DFT results

When Al$_3$Ba$_3$Si$_2$GeH$_3$ [#146] is calculated with DFT (PBEsol), the polycrystalline P-wave velocity is 5.032 km s⁻¹, the polycrystalline transverse sound velocity is 3.110 km s⁻¹ and the Debye temperature derived from elastic moduli is 373.6 K. When Ga2SbP [P-4m2] is calculated with PET-OMAD-S (machine-learned potential), the modulus of rigidity (Hill average) is 34.06 GPa, the E$_{Hill}$ is 86.15 GPa, the maximum phonon frequency at Γ (simulation cell) is 320.1 cm-1, the mixing enthalpy with respect to F$\bar{4}$3m GaSb and F$\bar{4}$3m GaP is 59.75 meV atom⁻¹, the ν$_{VRH}$ is 0.265 and the polycrystalline P-wave velocity is 4.589 km s⁻¹. We ran DFT (PBEsol) on TiAgAl2 [P-6m2] and found that its lowest q = 0 optical phonon frequency ν$_{opt}$ (minus sign if imaginary) is 93.26 cm-1, its ρ$_{ph}$(300 K) in the ab plane is 17.54 uOhm cm, its c-axis resistivity due to electron-phonon scattering at 300 K is 66.76 uOhm cm and its mean free path l$_e$ of conduction electrons at 300 K is 8.305 nm. We ran DFT (PBE) on α-calcium (under 2 GPa) and found that its atomic volume is 37.1 A^3/atom. Measurements on Ca (Fm-3m) at ambient pressure find a volume of 43.63 Å³/atom (299 K, diffraction). When hexagonal lanthanum oxide [#164] (under 2 GPa) is calculated with DFT-LDA, the atomic volume is 15.3 A^3/atom. Experiment gives La2O3 (Ia-3) at ambient pressure a volume of 18.62 Å³/atom (diffraction). When CuY [Pm-3m] is calculated with r2SCAN meta-GGA, the atomic volume is 20.8 A^3/atom. We ran DFT (PBEsol) on Ba$_2$N (dibarium nitride) [#166] (ε$_{biax}$ = -1.2% in the (0001) plane) and found that its ρλ perpendicular to the c-axis is 19.93 10⁻¹⁶ Ω m², its product of resistivity and electron mean free path along the c direction is 92.62 10⁻¹⁶ Ω m², its strain energy per atom is 1.695 meV atom⁻¹ and its average of the two in-plane principal stresses (tension taken as positive) is -0.758 GPa. We ran DFT (PBEsol) on Ru3Pd [Pm-3m] and found that its calculated bandgap is 0.00 eV. When InTi$_2$C MAX phase is calculated with r2SCAN meta-GGA, the D(E) averaged from about 0.2 eV below to about 0.2 eV above E$_F$ is 0.292 states/eV per atom. We ran r2SCAN meta-GGA on hexagonal vanadium diboride and found that its bulk resistivity at room temperature is 8.2 uOhm cm. In the lab, it shows a resistivity of 13 μΩ cm (295 K, handbook value). When MgCd2Se3 [I-4m2] is calculated with PET-OMat-S (machine-learned potential), the atomic volume is 28.9 A^3/atom. We ran SevenNet-0 (machine-learned potential) on Zn$_2$MgO$_3$ [#156] ([0001] axis strained by +1.5%, remaining dimensions unchanged) and found that its strain energy per atom is 1.820 meV atom⁻¹ and its uniaxial stress (tension positive) is 3.131 GPa. We ran DFT (PBEsol) on Cu3Au-type Ir$_3$Zr and found that its elastic tensor component C$_{44}$ is 219.9 GPa, its ν$_{VRH}$ is 0.265, its polycrystalline P-wave velocity is 5.340 km s⁻¹, its polycrystalline transverse sound velocity is 3.021 km s⁻¹ and its Debye temperature derived from elastic moduli is 403.8 K. We ran DFT (PBEsol) on Mo2GeSi3 [P4mm] and found that its elastic tensor component C$_{33}$ is 472.7 GPa, its elastic tensor component C$_{44}$ is 193.5 GPa, its Drude ħω_p (rms average over x, y and z) is 2.315 eV, its basal-plane Drude plasma energy ħω_p is 2.129 eV, its c-axis unscreened plasma energy is 2.648 eV and its ρ × λ (directional average) is 54.24 10⁻¹⁶ Ω m². We ran rSCAN on rocksalt potassium bromide [#225] and found that its atomic volume is 35.6 A^3/atom. Measurements on it find a volume of 35.69 Å³/atom (diffraction). We ran TPSS on c-boron nitride (+2.4% uniaxial deformation along [110]) and found that its atomic volume is 6.1 A^3/atom. Experiment gives unstrained BN (F-43m) a volume of 5.91 Å³/atom (diffraction). We ran DFT (PBEsol) on ζ′-SnAu$_5$ (+2.4% uniaxial deformation along [0001]) and found that its calculated bandgap is 0.00 eV. In experiments on unstrained SnAu5 (R32), the band gap is 0 eV (a metal, no gap). When AlB$_2$N$_2$P [#156] (ε$_{biax}$ = +1.5% in the (0001) plane) is calculated with DFT (PBEsol), the strain energy per atom is 5.706 meV atom⁻¹ and the average of the two in-plane principal stresses (tension taken as positive) is 6.241 GPa. We ran mBJ on AlBN2 [P3m1] (+2.4% biaxial strain in the (10-10) plane, other dimensions held) and found that its calculated bandgap is 5.28 eV. When GaSc$_2$YN$_4$ [#65] is calculated with PET-OMAD-S+D3(BJ) (machine-learned potential), the lowest q = 0 optical phonon frequency ν$_{opt}$ (minus sign if imaginary) is 88.75 cm-1. When ZnBeSe$_2$ [#160] is calculated with DFT (PBEsol), the atomic volume is 19.6 A^3/atom. When LiGaS$_2$ (lithium thiogallate) [#122] is calculated with PET-OMAD-S (machine-learned potential), the bulk modulus K is 45 GPa. We ran r2SCAN meta-GGA on ZnCu$_2$Zr [#225] and found that its atomic volume is 14.6 A^3/atom. In the lab, it shows a volume of 14.75 Å³/atom (diffraction). We ran DFT (PBE) on HfTi2N3 [P-3m1] and found that its formation energy per atom is -1.71 eV per atom.